DFT results

When trigonal Mo3Ti4Nb2 (space group P-3m1) is calculated with r2SCAN meta-GGA, the average DOS within approximately ±0.2 eV of the Fermi level is 1.427 states/eV per atom.
We ran HISS on Ba2SrFe3O9 (space group P-3m1) (+1.5% shear strain between [11-20] and [1-100]) and found that its computed band gap E_g is 0.00 eV.
When tetragonal Co8W3Nb (space group P-4m2) is calculated with HSE12, the magnetization M is 1.60 μB/atom.
We ran HSE06@PBE on monoclinic H6InGaN2F6 (space group Cm) and found that its computed E_g (direct) is 6.782 eV.
When FePtNi14 (space group Amm2) is calculated with HSE06 hybrid DFT, the magnetization M is 0.95 μB/atom.
We ran MACE-MPA-0 (machine-learned potential) on beta-MnO2 (space group P42/mnm) (+0.75% biaxial strain in the (001) plane) and found that its atomic volume is 9.9 Å3/atom. Experimentally, unstrained MnO2 (P42/mnm) has a volume of 9.30 Å³/atom (diffraction).
We ran r2SCAN meta-GGA on monoclinic Ni5Pd5Co2 (space group C2/m) and found that its magnetization M is 0.80 μB/atom.
When CdMg7S5Se3 (space group P3m1) is calculated with DFT (PBEsol), the formation energy from the elements is -1.23 eV per atom.
We ran DFT-LDA on tetragonal Li8Pd (space group I4/mmm) (remark: doubtful: it includes the strain energy of another functional's geometry) and found that its formation energy from the elements is -0.12 eV per atom.
When tetragonal PbMn2YSi (space group I4mm) is calculated with MACE-MPA-0 (machine-learned potential) (remark: not the ground state), the min. optical phonon freq. at Γ (imag. as negative) is 81.99 cm-1.
We ran r2SCAN meta-GGA on cubic Cu4P6N12O (space group I-43m) and found that its average DOS within approximately ±0.4 eV of the Fermi level is 0.402 states/eV per atom, its electron spin polarization in an energy window around E_F is -73.21 % and its largest single-site spin moment (m_max) is 0.555 Bohr magnetons.
When trigonal Hg4Cd2Se3Te3 (space group P3m1) is calculated with DFT (PBEsol), the min. optical phonon freq. at Γ (imag. as negative) is 15.67 cm-1.